Calculated properties

CuO6SrTe (P-31c, No. 163), +2.4% biaxial strain in (0001), no Poisson relaxation by PBEsol+DMFT -> theoretical energy gap 0.00 eV
NbIr2Co (P4/mmm) by RPA@r2SCAN (remark: doubtful: it includes the strain energy of another functional's geometry) -> formation energy from the elements -0.47 eV atom⁻¹
rock-salt yttrium(III) nitride (Fm-3m, No. 225), (111) in-plane biaxial strain of -1% by DFT (r2SCAN) -> mean atomic volume 14.4 Å^3/atom; vs measured: unstrained YN (Fm-3m): volume 14.65 Å³/atom (diffraction)
In2BPAs2 (Pm) by DFT (r2SCAN) -> near-Fermi-level density of states (DOS, window half-width ≈ 0.4 eV) 0.066 states/eV per atom